Calculated properties

When a (101̄0)-oriented wurtzite zinc oxide surface [No. 186] (t_film = 5.7 Å) is calculated with r2SCAN, the ionisation energy is 5.95 eV. Measurements on it find an ionisation energy of 7.82 eV ((10-10) face).

When silicon carbide (SiC) [No. 8] is calculated with LDA (remark: doubtful: it includes the strain energy of another functional's geometry), the enthalpy of formation is 0.58 eV atom⁻¹. When SiC (cubic, beta, F-43m) is measured, the formation enthalpy is -65.3 kJ/mol (298.15 K).

When the (11-20) surface of InAl2P2As [P3m1] (8.0 Å film) is calculated with MACE-MPA-0 (machine-learned potential), the E_surf is 0.62 J/m2.

We ran AM05 on a (112̄0)-oriented Zn₂ScTe₃H surface [No. 187] (t_film = 3.9 Å) and found that its ionisation energy is 5.44 eV.

We ran r2SCAN on a Bi atom occupying a Ca lattice site in Zn₂CaSb₂ [No. 164] (site fraction 1/6) and found that its N(E) within ~0.4 eV of E_F is 0.139 states/eV per atom.

When a Se atom occupying a Br lattice site in Cd₂Cl₃Br [No. 156] (site fraction 1/4) is calculated with r²SCANh+D4 (remark: doubtful), the total magnetic moment per cell is 1 Bohr magnetons and the largest local magnetic moment (spin contribution) is 0.495 Bohr magnetons.

We ran r2SCAN on SnZn₂SiO₆ [No. 146] and found that its V/N is 9.8 A^3/atom.

When a (001)-oriented rutile tin dioxide surface [No. 136] (t_film = 6.5 Å) is calculated with PBE, the average nearest-neighbour interatomic distance is 2.001 Å, the separation of the film's two opposite outermost atomic planes is 5.152 Å and the shortest interatomic distance is 1.982 Å.

When a neutral Ti-on-Zr antisite in HfTiZr2O8 [I-42m] (24-atom cell, from the pure elements) is calculated with PET-OMAD-S (machine-learned potential), the formation energy is 1.38 eV.

When a neutral Al-on-Ga antisite in AlGaMo₆ [No. 200] (pure-element reservoirs, 32-atom supercell) is calculated with PBE (remark: doubtful: it includes the strain energy of another functional's geometry), the formation energy is -0.33 eV.

We ran LDA on Cl substituting for N (site 5 of 5) in TaNb4N5 [Amm2] (20% Cl) and found that its N(E) within ~0.4 eV of E_F is 0.317 states/eV per atom.

We ran PET-OMAD-S (machine-learned potential) on IrCoGeSi [P21] and found that its V/N is 12.6 A^3/atom.

When In₃AsP₂ [No. 9] is calculated with PBEsol, the enthalpy of formation is -0.20 eV atom⁻¹.

We ran r2SCAN on the (100) surface of LaCu2Ge2 [I4/mmm] (4.2 Å film) (remark: doubtful) and found that its N(E) within ~0.2 eV of E_F is 0.310 states/eV per atom.

We ran PET-MAD-S 1.6 (machine-learned potential) on the neutral Zn vacancy (next to 4 Te) in Zn₂Hg₃SeTe₄ [No. 8] (pure-element reservoirs, 30-atom supercell) and found that its formation energy is 2.08 eV.

When a sheet of Sb6STe8 [C2/m] (1 layer) is calculated with LDA, the electron effective mass is 0.11 m0.